Calculated properties

compound & space group & theory & remark & result & measured \\
\hline
Ba₂CoO₇Si₂ & P4̄2₁m & r2SCAN+U & - & density 4.53 g/cm³; energy above competing phases -18 meV/atom & - \\
CaIrO₆Sr₂ & Fm3̄m & DFT-r2SCAN & - & volume 14 Å³/atom & - \\
CuKSe₄Tb₂ & Cmcm & DFT-r2SCAN & - & energy of formation -1.8 eV/atom & - \\
L21 MnNi₂Si & - & DFT-r2SCAN & - & density 7.33 g/cm³; energy above competing phases 75 meV/atom; cohesive energy 4.74 eV/atom; states at Fermi level 0.50 per eV per atom & - \\
MnP-type molybdenum monoarsenide & - & DFT-r2SCAN & - & resistivity at 300 K of a square wire 8 nm wide in r2SCAN, with any correction for spin-orbit coupling 62.9 μΩ cm; Drude lifetime of the electrons at 300 K 9.3 fs; phonon-limited resistivity at 77 K by Ziman's formula in r2SCAN, with any correction for spin-orbit coupling 8.43 μΩ cm; plasma energy in r2SCAN 3.06 eV; rise of the phonon-limited resistivity with temperature at 300 K in r2SCAN, with any correction for spin-orbit coupling 0.365 % per K; ratio of the highest to the lowest resistivity by direction in r2SCAN, with any correction for spin-orbit coupling 1.88 & - \\
As₂TeY₃ & P3̄m1 & the Boltzmann equation for a metal (on r2SCAN's electron-phonon coupling, with PBEsol's spin-orbit correction) & - & mean free path of electrons at 300 K in r2SCAN, with any correction for spin-orbit coupling 15.3 nm; phonon-limited resistivity at 300 K in r2SCAN, with any correction for spin-orbit coupling 19.93 μΩ cm; resistivity at 300 K of a square wire 8 nm wide in r2SCAN, with any correction for spin-orbit coupling 41.7 μΩ cm; Drude lifetime of the electrons at 300 K in r2SCAN, with any correction for spin-orbit coupling 21.2 fs; ratio of the highest to the lowest resistivity by direction in r2SCAN, with any correction for spin-orbit coupling 2.98; phonon-limited resistivity at 300 K along the best direction in r2SCAN, with any correction for spin-orbit coupling 15.52 μΩ cm & - \\
La4Co & I41/amd & DFT-r2SCAN & - & phonon-limited resistivity at 300 K along the best direction in r2SCAN, with any correction for spin-orbit coupling 165.99 μΩ cm & - \\
Co₃F₁₂Na₅ & P6̄2m & Boltzmann equation in r2SCAN+U & without scattering by electrons or spins; metallic, and in good metals electrons carry most of the heat; the lattice part leaves out scattering by electrons, so may be too high & ratio of the lattice thermal conductivity in r2SCAN+U at 300 K in the best direction to that in the worst 2.52; lattice thermal conductivity in r2SCAN+U at 300 K in the worst direction 1.34 W/(m K); mean lattice thermal conductivity at 300 K by the Boltzmann equation in r2SCAN+U 2.03 W/(m K) & - \\
BaCd₂KO₁₁V₃ & P2₁/c & r2SCAN+U & - & density 4.37 g/cm³; energy above competing phases -8 meV/atom & - \\
K2NiF4-type barium orthoplumbate & - & B3LYP & - & volume 18 Å³/atom & volume 17.44 Å³/atom (diffraction) \\
AlCuHg₂S₄ & I4̄2m & r2SCAN+rVV10 & - & change of the mean refractive index with pressure -14.59 10⁻³ per GPa; largest stress-optic coefficient 86.5 per TPa; largest acousto-optic figure of merit for longitudinal sound 97.78 10⁻¹⁵ s³/kg; largest Brillouin figure n⁷p²/ρv 828 10⁻⁹ m² s/kg & - \\
Pd₂Se & Pnma & DFT-r2SCAN & - & volume 17 Å³/atom & - \\